{"formula": "KSrVO4", "sg": "Pnma, #62", "xc": "r²SCAN+rVV10", "net spin moment [Bohr magnetons per atom]": 0.00}
{"formula": "rock-salt ScAs", "xc": "r²SCAN+rVV10", "volume per atom [Å³ per atom]": 20.3, "measured": "volume = 20.39 Å³/atom (diffraction)"}
{"formula": "Zr2IrAl3", "sg": "R-3m", "xc": "r2SCAN meta-GGA", "net spin moment [Bohr magnetons per atom]": 0.00}
{"formula": "Ca6HfO8(210) slab", "sg": "Fm-3m, #225", "xc": "r²SCAN+rVV10", "surface energy σ [J/m²]": 1.49}
{"formula": "chalcopyrite CuBS2", "xc": "r²SCAN+rVV10", "ΔH_f [eV/atom]": -0.46}
{"formula": "Ta4AlC3", "sg": "P63/mmc, #194", "xc": "DFT (PBEsol)", "ΔH_f [eV/atom]": -0.65}
{"formula": "Bi3Ni4ScO12", "sg": "P1, #1", "xc": "r²SCAN+U+rVV10", "shear modulus of elasticity [GPa]": 70, "Young's modulus [GPa]": 181}
{"formula": "PrAg2Al3(20-21) slab", "sg": "P6/mmm, #191", "xc": "r2SCAN meta-GGA", "work function [eV]": 3.95}
{"formula": "K2Ge2O5", "sg": "Cc, #9", "xc": "r²SCAN+rVV10", "calculated density [g cm⁻³]": 3.44, "E_hull (compound itself excluded from the hull) [meV/atom]": 28, "cohesive energy [eV/atom]": 4.64}
{"formula": "ZrTa2Al4", "sg": "I4/mmm, #139", "xc": "r2SCAN meta-GGA", "bulk modulus K [GPa]": 145}
{"formula": "YPS4", "sg": "I41/acd, #142", "xc": "r²SCAN+rVV10", "calculated density [g cm⁻³]": 3.05, "E_hull (compound itself excluded from the hull) [meV/atom]": -101, "cohesive energy [eV/atom]": 4.60}
{"formula": "MnV15Si8O56", "sg": "R3, #146", "xc": "r2SCAN meta-GGA", "remark": "the magnetic order is undecided", "net spin moment [Bohr magnetons per atom]": 0.03}
{"formula": "FeNi3Be2", "sg": "P4/mmm, #123", "xc": "r2SCAN meta-GGA", "calculated density [g cm⁻³]": 7.27, "E_hull (compound itself excluded from the hull) [meV/atom]": 12, "cohesive energy [eV/atom]": 4.70, "DOS at E_F [per eV per atom]": 0.33}
{"formula": "BaZnIn", "sg": "Pnma, #62", "xc": "r²SCAN+rVV10", "volume per atom [Å³ per atom]": 28.1}
{"formula": "LaGa2Al2(103) slab", "sg": "I4/mmm, #139", "xc": "r2SCAN meta-GGA", "work function [eV]": 3.90}
{"formula": "Nd3MgIn2(01-14) slab", "sg": "P-3m1, #164", "xc": "r2SCAN meta-GGA", "surface energy σ [J/m²]": 0.94}
{"formula": "Hf2Pt3", "sg": "I4/mmm", "case": "(112) surface", "xc": "r²SCAN+rVV10", "work function [eV]": 4.21}
{"formula": "Zr31CdGa16", "sg": "Fmm2", "xc": "r2SCAN meta-GGA", "net spin moment [Bohr magnetons per atom]": 0.00}
{"formula": "BaZn2O3", "sg": "Cmc21, #36", "xc": "r2SCAN meta-GGA", "volume per atom [Å³ per atom]": 15.0}
{"formula": "CaY2Ge4O12", "sg": "Cmme, #67", "xc": "HSE06 hybrid DFT", "calculated E_g^dir [eV]": 5.23}
{"formula": "K3Pt4In4", "sg": "I-43m, #217", "xc": "r2SCAN meta-GGA", "bulk modulus K [GPa]": 68}
{"formula": "Ta3Ru5B2", "sg": "P4/mbm, #127", "xc": "r²SCAN+rVV10", "ΔH_f [eV/atom]": -0.58}
{"formula": "Ba3Nb16O23", "sg": "Cmmm, #65", "xc": "r2SCAN meta-GGA", "shear modulus of elasticity [GPa]": 107, "Young's modulus [GPa]": 272}
{"formula": "ScNi3Ga2", "sg": "P-3m1, #164", "xc": "r2SCAN meta-GGA", "volume per atom [Å³ per atom]": 13.5}
{"formula": "TaTe4", "sg": "P4/ncc, #130", "xc": "r²SCAN+rVV10", "shear modulus of elasticity [GPa]": 26, "Young's modulus [GPa]": 65}
{"formula": "NiPtF6", "sg": "R-3", "xc": "r²SCAN+rVV10", "net spin moment [Bohr magnetons per atom]": 0.25, "measured": "saturation moment per atom = 0.136 μB (LiSbF6 type, 4.2 K, magnetization vs 1/H)"}
{"formula": "HoAl2Si2", "sg": "P-3m1", "case": "(10-11) surface", "xc": "RPBE", "ΔE_H (RPBE) [eV]": -0.41, "E_ads of CH3 (RPBE) [eV]": -0.08, "RPBE adsorption energy of H relative to that of CH3 [eV]": -0.32}
{"formula": "Sr4Al6O13", "sg": "I-43m, #217", "xc": "HSE06 hybrid DFT", "calculated band gap [eV]": 4.89}
{"formula": "Ca2ScPt7As3", "sg": "I-4m2, #119", "xc": "r2SCAN meta-GGA", "volume per atom [Å³ per atom]": 18.3}
{"formula": "KMgAsO4", "sg": "Pc, #7", "xc": "HSE06 hybrid DFT", "calculated E_g^dir [eV]": 5.66}
{"formula": "ZnBe3Te4", "sg": "P-43m", "case": "(100) surface", "xc": "the study of adsorption in HSE06 (starting from r²SCAN+rVV10's structures)", "HSE06 adsorption energy of CO [eV]": -0.52}
{"formula": "Mg2GaSbO6", "sg": "R3, #146", "xc": "HSE06 hybrid DFT", "calculated E_g^dir [eV]": 5.25, "calculated electronic band gap E_g with SOC included [eV]": 5.06}